How well do first-principles methods describe UAsTe (P4/nmm)?

### Lattice constant a
| source | value | notes |
|---|---|---|
| DFT-PBEsol | 4.072 Å | calculated |
| lab | 4.167 Å | diffraction |

### Lattice constant c
| source | value | notes |
|---|---|---|
| DFT-PBEsol | 8.632 Å | calculated |
| lab | 8.764 Å | diffraction |

### Volume
| source | value | notes |
|---|---|---|
| AM05 | 23.66 Å³/atom | calculated |
| MS0 | 24.85 Å³/atom | calculated |
| DFT-r2SCAN | 26.23 Å³/atom | calculated |
| N12 | 24 Å³/atom | calculated |
| PET-OMat-S (machine-learned potential) | 25.23 Å³/atom | calculated |
| DFT-HSE06 | 25.34 Å³/atom | calculated |
| r2SCAN+rVV10 | 25.78 Å³/atom | calculated |
| DFT (LDA) | 23.34 Å³/atom | calculated |
| HISS | 25.5 Å³/atom | calculated |
| DFT-PBEsol | 23.89 Å³/atom | calculated |
| SevenNet-l3i5 (machine-learned potential) | 25.13 Å³/atom | calculated |
| DFT-PBE | 25.4 Å³/atom | calculated |
| MACE-MPA-0 (machine-learned potential) | 25.01 Å³/atom | calculated |
| optB86b-vdW | 24.76 Å³/atom | calculated |
| lab | 25.36 Å³/atom | diffraction |